First-principles data

Compound; Symmetry; System; Theory; Remark; Result; experiment
wurtzite AlN; P63mc; -; PET-OMAD-S (machine-learned potential); -; "Voigt–Reuss–Hill shear modulus 117.0 GPa; VRH-averaged elastic modulus E 292.1 GPa; stiffness matrix element C11 370.1 GPa; stiffness matrix element C12 130.8 GPa; stiffness matrix element C13 93.80 GPa; stiffness matrix element C33 362.1 GPa"; shear modulus 126 GPa (ceramic, hot-pressed), Young's modulus 350 GPa (hexagonal, ceramic, approximate), C11 410 GPa, C12 148.5 GPa (single crystal, 300 K), C13 99 GPa (wurtzite, 298 K), C33 390 GPa
MgZn2Te3; P3m1; -; DFT-LDA; -; V/N 28 Å³ per atom; -
ZrTaGe2; R-3m; -; DFT (PBE); -; compression modulus 130 GPa; -
scheelite-type BaWO4; I41/a; -; DFT (PBEsol); -; "mean nearest-neighbour distance 1.948 Å; lattice parameter a 5.613 Å; lattice parameter c 12.53 Å; ⟨dNN⟩ (Ba site, 8-fold coordination) 2.732 Å"; a = 5.61, c = 12.71 Å
AlB3N4; P-4m2; under biaxial strain of -2.25% in the (100) plane; PBE+D3(BJ); -; "strain energy 19.44 meV per atom; average in-plane normal stress (+ tensile, − compressive) -20.47 GPa"; -
3R-AgInO2; -; -; PET-OMAD-S (machine-learned potential); -; V/N 15 Å³ per atom; volume 14.63 Å³/atom (diffraction)
NbTa2; P-3m1; -; DFT-LDA; -; "density of states within about 0.2 eV of the Fermi energy 1.315 states/eV per atom; average band velocity magnitude at EF 3.889 10⁵ m/s"; -
Sr4H4BrCl3; I4mm; -; HSE06@PBE; -; theoretical band gap 5.1 eV; -
KLiTe; P4/nmm; -1% [001] uniaxial strain; PET-OMat-S (machine-learned potential); -; V/N 30 Å³ per atom; unstrained KLiTe (P4/nmm): volume 30.12 Å³/atom (diffraction)
rock-salt SrSe; Fm-3m; -; revPBE; -; electron effective mass m* 0.41 mₑ; -
Ru3Rh; Pm-3m; -; DFT (PBEsol); -; heat of formation 0.1 eV per atom; -
B20 PtAl; P213; at a pressure of 5 GPa; DFT (PBEsol); -; compression modulus 227 GPa; -
CuIr; P-3m1; -; SevenNet-0 (machine-learned potential); -; "stiffness matrix element C44 43.20 GPa; νH 0.378; longitudinal wave speed cL in a polycrystal 4.383 km s⁻¹; vt (polycrystal) 1.940 km s⁻¹; Debye temperature from elastic constants 273.8 K"; -
brucite MgH2O2; -; -; GW (G0W0 from PBE); -; theoretical band gap 7.6 eV; -
TiCoAg2; P4mm; -; DFT (PBE); -; "density of states within about 0.2 eV of the Fermi energy 0.656 states/eV per atom; average band velocity magnitude at EF 3.339 10⁵ m/s"; -
TaP2; P6/mmm; -; revPBE; -; "density of states within about 0.2 eV of the Fermi energy 0.621 states/eV per atom; average band velocity magnitude at EF 7.170 10⁵ m/s; intraband plasma frequency ωp (isotropic average) 9.228 eV; intraband plasma frequency ωp (E ∥ ab) 9.056 eV; Drude ħω_p (c-axis component) 9.564 eV; ρ × λ (directional average) 5.423 10⁻¹⁶ Ω m²"; -
TaMo2; I4/mmm; lattice fixed to that of TaNi2; DFT (r2SCAN); -; "ρλ perpendicular to the c-axis 5.341 10⁻¹⁶ Ω m²; product of resistivity and electron mean free path along the c direction 4.898 10⁻¹⁶ Ω m²"; -
Ti2CuGa; I4/mmm; lattice fixed to that of Ti2CuAl; DFT (PBE); -; theoretical band gap 0.0 eV; -
wurtzite GaN; P63mc; lattice fixed to that of AlN; PBE0; -; theoretical band gap 4.6 eV; unstrained GaN (wurtzite, P63mc): band gap 3.44 eV (300 K)
ordered Sc0.5In0.5N; P4/mmm; -; hybrid DFT (HSE06); -; theoretical smallest direct gap 1.869 eV; -
NbFeSb; F-43m; -; DFT (PBEsol); -; "Voigt–Reuss–Hill shear modulus 87.22 GPa; VRH-averaged elastic modulus E 225.9 GPa; stiffness matrix element C11 341.9 GPa; stiffness matrix element C12 105.0 GPa; stiffness matrix element C44 70.94 GPa; νH 0.295"; -
rhombohedral Bi; R-3m; at 2 GPa; PET-OMAD-S (machine-learned potential); -; V/N 33 Å³ per atom; Bi (R-3m) at ambient pressure: volume 35.07 Å³/atom (78 K, diffraction)
body-centered cubic V; -; -; DFT (PBEsol); -; V/N 13 Å³ per atom; volume 13.82 Å³/atom (diffraction)
cubic ScF3; -; -; AM05; doubtful; electron effective mass m* 1.60 mₑ; -
NaMgAs; P4/nmm; -; DFT (PBEsol); -; "lowest Γ-point phonon frequency excluding acoustic modes (imaginary reported as negative) 89.51 cm⁻¹; directionally averaged lattice thermal conductivity κL at 300 K 2.523 W/mK; c-axis phonon thermal conductivity κph at T = 300 K 1.587 W/mK"; -
OsS2; P42/mnm; -; DFT (PBEsol); -; lowest Γ-point phonon frequency excluding acoustic modes (imaginary reported as negative) 44.37 cm⁻¹; -
InAlN2; R-3m; +2% biaxial strain in the (0001) plane; DFT (PBE); -; V/N 11 Å³ per atom; -
rock-salt HfN; -; -; DFT (PBE); -; compression modulus 275 GPa; bulk modulus 260 GPa
berndtite (SnS2); P-3m1; at a pressure of 4.5 GPa; DFT-LDA; -; lowest Γ-point phonon frequency excluding acoustic modes (imaginary reported as negative) 217.8 cm⁻¹; -
cubic LaH3; -; -; DFT-LDA; -; density of states within about 0.2 eV of the Fermi energy 0.088 states/eV per atom; -
beta1-Cu3Al; -; at a pressure of 15 GPa; DFT (PBE); -; V/N 12 Å³ per atom; -
fluorite CeO2; -; -1% [111] uniaxial strain; DFT (PBEsol); without LO-TO splitting; highest phonon wavenumber at q = 0 (without LO–TO splitting) 437 cm⁻¹; unstrained CeO2 (cubic fluorite, Fm-3m): highest zone-centre phonon 462 cm⁻¹ (powder, Raman spectroscopy)